DFT results

| formula | space group | case | theory | remark | result | lab value |
|---|---|---|---|---|---|---|
| AlRu5Mo4 | P4/mmm, #123 | +2.25% [100]/[001] shear strain | DFT (r2SCAN) | - | density of states within about 0.2 eV of the Fermi energy 0.923 states/eV per atom; ΔE vs. the undeformed cell 3.385 meV atom⁻¹; shear stress τ 3.376 GPa | - |
| Ni2ZrSb | Fm-3m, #225 | - | DFT (PBEsol) | - | density of states within about 0.2 eV of the Fermi energy 0.371 states/eV per atom; Fermi velocity averaged over the Fermi surface 5.992 10⁵ m/s | - |
| PdS | P63/mmc, #194 | +2% equibiaxial strain in (0001), other strain components zero | DFT-LDA | - | density of states within about 0.2 eV of the Fermi energy 0.518 states/eV per atom; ΔE vs. the undeformed cell 11.35 meV atom⁻¹; average in-plane stress (σ_xx + σ_yy)/2 (tensile > 0) 6.016 GPa | - |
| Co2B | I4/mcm, #140 | pressurized to 5 GPa | DFT (r2SCAN) | - | density of states within about 0.2 eV of the Fermi energy 0.489 states/eV per atom; spin polarization around the Fermi energy -51.13 %; max. atomic spin moment m_s 1.420 μB | Co2B (I4/mcm) at ambient pressure: ordered moment = 0.764 μB (for Co, saturation magnetization) |
| IrSi | P21/c, #14 | - | HSE12s | - | density of states within about 0.2 eV of the Fermi energy 0.030 states/eV per atom | - |
| Hg2SnMg2S5 | R3m, #160 | pressurized to 8 GPa | hybrid DFT (HSE06) | - | density of states within about 0.2 eV of the Fermi energy 0.116 states/eV per atom | - |
| SnBa | P63/mmc, #194 | - | DFT (PBEsol) | doubtful | density of states within about 0.2 eV of the Fermi energy 1.040 states/eV per atom; Fermi velocity averaged over the Fermi surface 3.799 10⁵ m/s | - |
| L12 Cu3Pt | - | under biaxial strain of +1% in the (110) plane | TM | - | density of states within about 0.2 eV of the Fermi energy 0.471 states/eV per atom | - |
| CsCl-type AlPd | - | - | WC | - | density of states within about 0.2 eV of the Fermi energy 0.319 states/eV per atom; Fermi velocity averaged over the Fermi surface 9.751 10⁵ m/s | - |
| Cd2LaNi | Cmcm | +0.75% uniaxial strain along [010] | DFT (r2SCAN) | - | density of states within about 0.2 eV of the Fermi energy 0.457 states/eV per atom; ΔE vs. the undeformed cell 0.231 meV atom⁻¹; stress along the uniaxial loading direction (positive for tension) 0.683 GPa | - |
| NiAgCu2 | P2/m | +1% biaxial strain in the (100) plane | SOGGA | - | density of states within about 0.2 eV of the Fermi energy 0.511 states/eV per atom; Fermi velocity averaged over the Fermi surface 5.085 10⁵ m/s; ΔE vs. the undeformed cell 2.099 meV atom⁻¹; average in-plane stress (σ_xx + σ_yy)/2 (tensile > 0) 2.939 GPa | - |
| Hf3B2N | P-3m1, #164 | under uniaxial strain of -1.2% in the [0001] direction | DFT (PBEsol) | - | density of states within about 0.2 eV of the Fermi energy 0.241 states/eV per atom; ΔE vs. the undeformed cell 1.639 meV atom⁻¹; stress along the uniaxial loading direction (positive for tension) -3.356 GPa | - |
| NiPtCoFe | Pmmm, #47 | - | DFT (PBEsol) | - | density of states within about 0.2 eV of the Fermi energy 0.759 states/eV per atom; Fermi velocity averaged over the Fermi surface 3.585 10⁵ m/s; spin polarization around the Fermi energy -38.68 %; max. atomic spin moment m_s 2.847 μB | - |
| Ag3Pt6Ru | P3m1, #156 | - | DFT (PBEsol) | - | density of states within about 0.2 eV of the Fermi energy 1.016 states/eV per atom | - |
| Zn8Ge | I4/mmm, #139 | - | DFT (PBEsol) | - | density of states within about 0.2 eV of the Fermi energy 0.283 states/eV per atom | - |
| Hf2NbSe2Te4 | P3m1, #156 | - | rVV10 | - | density of states within about 0.2 eV of the Fermi energy 0.634 states/eV per atom | - |
| Pd3Pt3Zr2 | Pmmm, #47 | - | LAK | - | density of states within about 0.2 eV of the Fermi energy 0.217 states/eV per atom | - |
| Pt4Zr3Ti | Pmmm, #47 | - | WC | - | density of states within about 0.2 eV of the Fermi energy 1.006 states/eV per atom | - |
| CoIr2W | I4/mmm, #139 | - | SCAN | - | density of states within about 0.2 eV of the Fermi energy 0.443 states/eV per atom; Fermi velocity averaged over the Fermi surface 5.461 10⁵ m/s; spin polarization around the Fermi energy 0.70 %; max. atomic spin moment m_s 1.804 μB | - |
| Ni3Pd3InSn | Pm | +1% biaxial strain in the (010) plane | vdW-DF2 | - | density of states within about 0.2 eV of the Fermi energy 0.683 states/eV per atom | - |
| ScZr2Au3Al3 | Amm2 | - | r2SCAN+SOC | - | density of states within about 0.2 eV of the Fermi energy 0.363 states/eV per atom | - |
| NbTiO4 | I-4m2, #119 | +6.75% [100]/[001] shear strain | DFT (PBEsol) | - | density of states within about 0.2 eV of the Fermi energy 0.594 states/eV per atom; spin polarization around the Fermi energy 51.98 %; max. atomic spin moment m_s 0.393 μB; ΔE vs. the undeformed cell 5.125 meV atom⁻¹; shear stress τ 2.132 GPa | - |
| Ni3CeB2 | P6/mmm, #191 | - | DFT (PBEsol) | - | density of states within about 0.2 eV of the Fermi energy 1.382 states/eV per atom | - |
| InRu4Mg5 | P4/mmm, #123 | - | DFT (PBEsol) | - | density of states within about 0.2 eV of the Fermi energy 0.954 states/eV per atom; G_Hill 40.59 GPa; Hill-averaged Young's modulus 105.9 GPa; elastic stiffness constant C11 120.5 GPa; elastic stiffness constant C12 94.88 GPa; elastic stiffness constant C13 72.90 GPa | - |